Calculated properties

Calculations on SrAgIn (Imm2) with OFR2 yield a theoretical band gap of 0.00 eV.
Experimentally, unstrained Hf2Ge (I4/mcm) has a band gap of 0 eV (metallic, no gap). With TASK, we obtain for Hf₂Ge (I4/mcm) (shear strain of +4.5% between the [001] and [110] directions) a theoretical band gap of 0.00 eV.
Experiment gives unstrained ZnAs (Pbca) a band gap of 0.9 eV (diffuse reflectance). Calculations on orthorhombic ZnAs (-1.6% axial strain in the [010] direction) with DFT-LDA yield a theoretical band gap of 0.19 eV.
Calculations on Fe₂NiRu₅ (I4/mmm) with WC yield a theoretical band gap of 0.00 eV.
With GGA-PBEsol, we obtain for MgHgZnSe3 (P3m1) a theoretical band gap of 0.25 eV.
Calculations on LiFeBr4 (I-4) with AM05 yield a theoretical band gap of 0.96 eV.
Calculations on Rb4AgH5 (R-3m) with GW (G0W0 from r²SCAN) yield a theoretical band gap of 2.56 eV.
As measured, In0.5Ga0.5N (alloy, wurtzite, P63mc) has a band gap of 1.75 eV (film, 295 K, optical absorption). With r²SCAN0, we obtain for InGaN2 (I-42d) (+1% biaxial strain in the (001) plane) a theoretical band gap of 2.28 eV.
With N12, we obtain for SiCO₄ (P1) a theoretical band gap of 6.86 eV.
Calculations on Sr4SbBiO (I4mm) (on the lattice of Ba4SbBiO) with AM05 yield a theoretical band gap of 0.66 eV.
Calculations on RuPdSi₂ (P4/mmm) with r²SCAN yield a theoretical band gap of 0.00 eV.
Calculations on Au7Sn (Fm-3m) (on the lattice of Pt7Sn) with r²SCAN-L yield a theoretical band gap of 0.00 eV.
Experiment gives unstrained MoVC (hexagonal) a band gap of 0 eV (a metal, no gap). With HSE, we obtain for MoVC (I4̄2d) (lattice parameters set to TiVC values) a theoretical band gap of 0.00 eV.
As measured, NaBiS2 (alloy, Fm-3m) has a band gap of 1.4 eV (nanostructure, optical absorption). Calculations on NaBiS₂ (R3̄m) with r²SCAN yield a theoretical band gap of 1.82 eV.
With GGA-PBEsol, we obtain for elpasolite Cs2NaYBr6 (Fm-3m) a theoretical band gap of 4.18 eV.
Calculations on Ag₂PbTiS₂Se₂ (C2) (lattice parameters set to Ag₂PbSnS₂Se₂ values) with MGGAC yield a theoretical band gap of 0.47 eV.
Calculations on Ti4Bi2Sb5As (Amm2) (-1.2% biaxial strain in the (010) plane) with DFT-LDA yield a theoretical band gap of 0.00 eV.
Experimentally, ZnTe (P63mc) has a band gap of 2.3 eV (nanostructure, micro-photoluminescence of single nanowires at room temperature). Calculations on wurtzite ZnTe (P6₃mc) (shear strain of +1.12% between the [0001] and [11̄00] directions) with HSE yield a theoretical band gap of 2.26 eV.
Calculations on Ca3AsBr3 (Pm-3m) with HSE yield a theoretical band gap of 2.54 eV.
Calculations on Nb₅VMo₂ (C2) (-4.5% axial strain in the [100] direction) with HSE yield a theoretical band gap of 0.00 eV.
In the lab, unstrained SnS (orthorhombic layered, Pnma) shows a band gap of 1.15 eV (80 K, optical absorption). With rev-vdW-DF2, we obtain for SnS (Cmc2₁) (-3% isotropic strain within the (001) plane) a theoretical band gap of 0.70 eV.
With optB86b-vdW+U, we obtain for Cu4Zn2Sn2Se7S (P1) (at 3 GPa) a theoretical band gap of 0.18 eV.
With MS2, we obtain for MgCd₃S₄ (P4̄3m) (under biaxial strain of -2.4% in the (001) plane, other dimensions fixed) a theoretical band gap of 2.15 eV.
Calculations on NiAuIn (Imma) (+1% uniaxial strain along [010]) with HSE yield a theoretical band gap of 0.00 eV.